Calculations on iron iodine boracite (No. 161) with r2SCAN meta-GGA yield a magnetization M of 0.00 μB/atom. With a search for hops corrected in HSE06 (with a learned potential, which alone relaxed some or all structures), we obtain for Nd2Sn2O7 (Fd-3m) (ion: H, by: interstitial, directions: 1) a hydrogen interstitial migration energy along the most favorable pathway (HSE06) of 0.663 eV. With r2SCAN meta-GGA, we obtain for a CeAuGe(11-24) slab (No. 186) a γ_surf of 1.10 J m⁻². Calculations on a ZrSb(210) slab (No. 198) with r2SCAN meta-GGA yield a work function Φ of 4.36 eV. Calculations on lithium beryllium silicate (No. 20) with r²SCAN+rVV10 yield a magnetization M of 0.00 μB/atom. With r2SCAN meta-GGA, we obtain for Li2CuGa3 (No. 15) a magnetization M of 0.00 μB/atom. Calculations on TiCoSi (Pnma) with r2SCAN meta-GGA yield a ρ of 5.80 g cm⁻³, an energy relative to competing phases of -39 meV/atom, a cohesive energy (E_coh) of 5.46 eV per atom and a density of states at the Fermi level of 0.45 per eV per atom. With DFT (PBEsol), we obtain for orthorhombic nickel germanide (No. 62) a ΔHf of -0.37 eV per atom. Calculations on langasite-type La3Ga5SnO14 with DFT (PBEsol) yield a ρ of 6.06 g cm⁻³. Calculations on Dy3Al5O12 (Ia-3d) with HSEsol (remark: 4f levels left out) yield a calculated minimum direct energy gap of 6.15 eV and a calculated fundamental gap including spin–orbit effects of 6.12 eV. Calculations on the (130) surface of Y4TaN5 (I4) with r²SCAN+rVV10 (remark: perhaps lowered by a distortion) yield a γ_surf of 1.42 J m⁻². Calculations on Tm2Rh3Ge5 (No. 15) with r2SCAN meta-GGA yield a shear modulus μ of 30 GPa and an E of 84 GPa. In experiments on MgWO4 (P2/c), the band gap is 4.06 eV (wolframite, monoclinic). With HSE06 hybrid DFT, we obtain for wolframite-type MgWO4 (P2/c) a calculated band gap of 4.88 eV. Calculations on an Ag3BiSe4(20-1) slab (No. 12) with r²SCAN+rVV10 yield a work function Φ of 5.41 eV. With r2SCAN meta-GGA, we obtain for a LiNbO3-type zinc metastannate(10-17) slab a γ_surf of 1.63 J m⁻². With PET-MAD, we obtain for a LiIrSn4(001) slab (No. 140) a MLIP molecular adsorption energy of H2O (MLIP-relaxed structures) of -0.66 eV. With r²SCAN+rVV10, we obtain for Ag2ZnSnTe2Se2 (No. 5) a shear modulus μ of 14 GPa and an E of 39 GPa. With r2SCAN meta-GGA, we obtain for Ti2CoNi (No. 123) a largest atomic magnetic moment of 1.47 μ_B, a saturation magnetization of 0.00 T, a Fermi-level spin polarization magnitude of 0.00 % and an energy of the lowest non-ferromagnetic order relative to the ferromagnetic state of -21 meV per magnetic atom. With r2SCAN meta-GGA, we obtain for a La3BeAlS7(10-12) slab (No. 173) (remark: perhaps lowered by a distortion) a γ_surf of 0.64 J m⁻². Calculations on the (110) surface of Ga2SeS2 (I41md) with r²SCAN+rVV10 yield a γ_surf of 0.52 J m⁻². Calculations on Bi3InTe6 (No. 8) with r²SCAN+rVV10 yield a calculated band gap of 0.50 eV. With r²SCAN+rVV10, we obtain for CuHg2AlTe4 (No. 82) a ρ of 6.81 g cm⁻³, an energy relative to competing phases of -5 meV/atom and a cohesive energy (E_coh) of 2.71 eV per atom. Experimentally, Co2MnGa (Fm-3m) has a saturation moment per atom of 1.02 μB. Experimentally, Co2MnGa (L21, Fm-3m) has an ordered moment of 3 μB (for Mn). With r2SCAN meta-GGA, we obtain for Co2MnGa (No. 123) a largest atomic magnetic moment of 3.29 μ_B, a saturation magnetization of 0.00 T, a Fermi-level spin polarization magnitude of 0.00 % and an energy of the lowest non-ferromagnetic order relative to the ferromagnetic state of -32 meV per magnetic atom. Calculations on Li2FeSiO4 (Pmn21) with HSE06 hybrid DFT yield a calculated band gap of 3.69 eV. Calculations on Cs8Cd7In8RuF48 (No. 8) with PBE0 yield a calculated band gap of 3.19 eV. With r²SCAN+rVV10, we obtain for SiAs4Se8 (No. 1) a bulk modulus K of 23 GPa. With r²SCANh, we obtain for Ba8CdZn15O24 (No. 42) a magnetization M of 0.00 μB/atom. With r2SCAN meta-GGA, we obtain for a Zr6RuO(010) slab (No. 2) a γ_surf of 1.73 J m⁻². With r²SCAN+rVV10, we obtain for a MgAl2GeN4(210) slab (No. 31) a γ_surf of 2.34 J m⁻². When IrGe (Pnma) is measured, the volume is 15.37 Å³/atom (diffraction). Calculations on IrGe (No. 62) with r2SCAN meta-GGA yield a mean atomic volume of 15.7 Å^3/atom. With r²SCAN+U, we obtain for CeCrSbO6 (P-31c) a magnetization M of 0.00 μB/atom. Calculations on ScPt2In2 (Pmmn) with r2SCAN meta-GGA yield a ΔHf of -0.89 eV per atom.